Calculated properties

- wurtzite zinc(II) sulfide (P6₃mc), -0.75% biaxial strain in the (10-10) plane: DFT (PBEsol) me* 0.17 m_e; vs expt.: unstrained ZnS (P63mc): electron mass = 0.28 m_e (experimental value quoted from Madelung's 1992 compilation)